## monoclinic ordered W0.25Mo0.75SeTe in Pm, ε_biax = +2.25% in the (001) plane
rev-vdW-DF2 results
lattice parameter along the a axis: 6.050 Å
lattice parameter b: 3.497 Å
unit-cell edge length c: 13.48 Å
crystal density: 7.561 g/cm3
avg. NN distance r_NN: 2.620 Å
shortest W–X distance (X in the first shell): 2.561 Å

## trigonal HfZrTiN3 in P3m1
PBE results
lattice parameter along the a axis: 3.169 Å
unit-cell edge length c: 7.711 Å
crystal density: 8.906 g/cm3
avg. NN distance r_NN: 2.212 Å
shortest N–X distance (X in the first shell): 2.162 Å
maximum first-shell bond length around nitrogen: 2.310 Å

## tetragonal KAg2PS4 in I-42m
PBEsol results
lattice parameter along the a axis: 6.504 Å
unit-cell edge length c: 8.278 Å
crystal density: 3.927 g/cm3
avg. NN distance r_NN: 2.313 Å
shortest Ag–X distance (X in the first shell): 2.544 Å
maximum first-shell bond length around silver: 2.544 Å
experiment: a = 6.647, c = 8.169 Å (diffraction)

## monoclinic NbWS4 in Cm, -1.5% [010] uniaxial strain
r²SCAN+D3(BJ) results
lattice parameter along the a axis: 12.24 Å
lattice parameter b: 3.206 Å
unit-cell edge length c: 5.672 Å
crystal density: 6.122 g/cm3
avg. NN distance r_NN: 2.415 Å
shortest S–X distance (X in the first shell): 2.409 Å

## tetragonal ZnCdPbO3 in P4mm, P = 1.5 GPa
r²SCAN+rVV10 results
lattice parameter along the a axis: 4.029 Å
unit-cell edge length c: 11.21 Å
crystal density: 7.904 g/cm3
avg. NN distance r_NN: 2.149 Å
shortest O–X distance (X in the first shell): 2.042 Å
maximum first-shell bond length around oxygen: 2.348 Å

## NbMo2ReS8, two-dimensional (2D) nanosheet
PBEsol results
lattice parameter along the a axis: 3.155 Å
lattice parameter b: 10.92 Å
avg. NN distance r_NN: 2.389 Å
distance between the outermost atomic planes: 3.190 Å
shortest Mo–X distance (X in the first shell): 2.382 Å
maximum first-shell bond length around molybdenum: 2.403 Å

## monoclinic YSc2InN4 in P2/m, -1% [001] uniaxial strain
PBE results
lattice parameter along the a axis: 5.685 Å
lattice parameter b: 3.318 Å
unit-cell edge length c: 5.693 Å
crystal density: 5.737 g/cm3
avg. NN distance r_NN: 2.289 Å
shortest In–X distance (X in the first shell): 2.378 Å

## triclinic RbVI2O8 in P-1
PBE+U results
lattice parameter along the a axis: 5.367 Å
lattice parameter b: 8.238 Å
unit-cell edge length c: 10.19 Å

## rhombohedral BaLaSn2O6 in R32
PBE results
lattice parameter along the a axis: 6.002 Å
unit-cell edge length c: 14.56 Å
crystal density: 6.685 g/cm3
avg. NN distance r_NN: 2.237 Å
shortest Ba–X distance (X in the first shell): 2.672 Å
maximum first-shell bond length around barium: 2.672 Å

## monoclinic ordered Sn0.5Ge0.25Si0.25O2 in C2, ε_biax = -1.5% in the (001) plane
PBEsol results
lattice parameter along the a axis: 6.934 Å
lattice parameter b: 6.922 Å
unit-cell edge length c: 7.717 Å
crystal density: 4.179 g/cm3
avg. NN distance r_NN: 1.742 Å
shortest Si–X distance (X in the first shell): 1.639 Å

## orthorhombic ordered Ge0.5Si0.5O2 in Fmmm, P = 16 GPa
r2SCAN results
lattice parameter along the a axis: 5.371 Å
lattice parameter b: 12.16 Å
unit-cell edge length c: 12.59 Å
crystal density: 2.661 g/cm3
avg. NN distance r_NN: 1.593 Å
shortest O–X distance (X in the first shell): 1.561 Å

## rhombohedral Mn5CoPd10Sn4 in R-3m
PBE results
lattice parameter along the a axis: 4.494 Å
unit-cell edge length c: 55.38 Å